Computed values

- TiMoN2 [P4/mmm, no. 123]: HSE computed bandgap 0.0 eV
- Ag2AuSn [P3m1]: RPBE density of electronic states g(E) within roughly 0.2 eV on either side of the Fermi level 0.326 states/eV per atom, average vF 10.55 10⁵ m/s
- Ti3HfCP3 [R3m, no. 160], -4.5% [0001] uniaxial strain, lateral dimensions fixed: revPBE density of electronic states g(E) within roughly 0.2 eV on either side of the Fermi level 0.497 states/eV per atom, strain energy 23.77 meV per atom, σ (uniaxial, tension positive) -11.61 GPa
- LaZn2Pt3 [Cmmm], +1.6% uniaxial strain along [010], other dimensions held: PET-OMat-S (machine-learned potential) strain energy 2.428 meV per atom, σ (uniaxial, tension positive) 2.576 GPa
- Pb2SSe [Pmn21, no. 31]: LDA computed direct band gap 0.184 eV; vs experiment: PbS0.5Se0.5 (alloy, Fm-3m): band gap = 0.33 eV (300 K)
- cubic BaTiO3 [Pm-3m, no. 221], ε_[001] = +1.5%, uniaxial: GW (G0W0@PBEsol) computed bandgap 3.1 eV; vs experiment: unstrained BaTiO3 (Pm-3m): band gap = 3.41 eV (thermal gap from high-temperature equilibrium conductivity (above 600 C), conductivity minimum vs PO2)
- CsGaO2 [Fd-3m, no. 227], 15 GPa: GGA-PBEsol volume 16 Å^3/atom
- LaYAl2O6 [R32, no. 155], (0001) biaxial strain, ε = -0.8%: GGA-PBEsol strain energy 2.051 meV per atom, average in-plane stress (tensile positive) -3.821 GPa
- Sc2FeAl3 [R-3m, no. 166]: GGA-PBE magnetic moment per atom 0.2 Bohr magnetons per atom
- Pr3Co4Al4 [Cmcm, no. 63]: GGA-PBE volume 19 Å^3/atom
- GeHfO4 [P21, no. 4]: GGA-PBE volume 22 Å^3/atom; vs experiment: GeHfO4 (I41/a): volume = 10.34 Å³/atom (diffraction)
- Mg2LaTaO6 [C2/m, no. 12]: MACE-MPA-0+D3(BJ) (machine-learned potential) (remark: without LO-TO splitting) highest phonon wavenumber at q = 0 (without LO–TO splitting) 779 cm^-1
- Al2Se2ClBr [Pmm2], -1.2% biaxial strain in the (001) plane: PBE+D3(BJ) lattice parameter along the a axis 3.487 Å, lattice constant b 5.110 Å, c-axis lattice parameter 7.478 Å, crystal density 4.078 g/cc, nearest-neighbor distance averaged over all atoms 2.456 Å, minimum first-shell coordination distance d_min of Al 2.373 Å
- AgAlS2 [P3m1, no. 156], +2% [1-100] uniaxial strain, lateral dimensions fixed: GGA-PBEsol (remark: without LO-TO splitting) highest phonon wavenumber at q = 0 (without LO–TO splitting) 434 cm^-1
- Ga3Al2As4Sb [R3m, no. 160]: GFN1-xTB (tight binding) volume 24 Å^3/atom
- Sr2CoF6 [Cmce, no. 64]: r²SCAN largest on-site spin moment 2.730 μB
- InTe [P63/mmc, no. 194], ε_[11-20] = +0.8%, uniaxial: PBE+D3(BJ) strain energy 0.304 meV per atom, σ (uniaxial, tension positive) 0.344 GPa
- CoTe [P63/mmc, no. 194], (0001) biaxial strain, ε = -1.5%: PBE+SOC total DOS at the Fermi energy 0.795 states/eV per atom
- wurtzite GaAs [P63mc, no. 186], [11-20], [1-100] shear strain component = +4.5%: GFN1-xTB (tight binding) strain energy 4.593 meV per atom, stress in shear 1.370 GPa
- Cd2SSe [P-4m2, no. 115], ordering with P-4m2 symmetry, 33% of pairs unlike: PET-OMAD-S (machine-learned potential) total-energy difference E − E(ordered I212121) 0.386 meV per atom
- W3AlC2 [P63/mmc, no. 194], [11-20], [0001] shear strain component = +1.12%: GGA-PBEsol density of electronic states g(E) within roughly 0.4 eV on either side of the Fermi level 0.649 states/eV per atom, strain energy 0.516 meV per atom, stress in shear 1.224 GPa
- vacancy-ordered double perovskite Cs2WCl6 [Fm-3m]: GGA-PBEsol K0 12 GPa
- rhombohedral NdOF [R-3m, no. 166], (0001) biaxial strain, ε = -1.5%: CHGNet 0.3.0 (machine-learned potential) strain energy 3.589 meV per atom, average in-plane stress (tensile positive) -2.574 GPa
- Sb2Se2Te [R-3m, no. 166], (0001) biaxial strain, ε = +1%: PBE+D3(BJ) strain energy 1.334 meV per atom, average in-plane stress (tensile positive) 0.786 GPa
- Si-I: GGA-PBE volume 20 Å^3/atom; vs experiment: volume = 20.02 Å³/atom (298 K, diffraction)
- LiMg2Ge [Fm-3m, no. 225]: GGA-PBE volume 19 Å^3/atom
- SnSi3 [P-4m2, no. 115]: LDA volume 23 Å^3/atom
- MgZn5O6 [P3m1, no. 156], (10-10) biaxial strain, ε = +1.6%: GGA-PBE computed direct band gap 0.880 eV
- CsKBr2 [P-3m1, no. 164], (0001) biaxial strain, ε = +1.5%: GGA-PBEsol volume 41 Å^3/atom
- Cd2SeTe [R3m, no. 160]: r²SCAN+SOC volume 32 Å^3/atom
- CoAuSi4 [R-3m, no. 166], (10-10) biaxial strain, ε = +0.8%: PET-OMAD-S (machine-learned potential) volume 15 Å^3/atom
- Pb3STe2 [I4/mmm, no. 139], (001) biaxial strain, ε = +0.8%: PET-OMat-S (machine-learned potential) strain energy 1.367 meV per atom, average in-plane stress (tensile positive) 0.816 GPa